How well do first-principles methods describe Rb4Ge3B6O17 (Cc)?

Volume. Calculations give 13.55 Å³/atom with r²SCAN. Measurements give 13.53 Å³/atom (293 K, diffraction).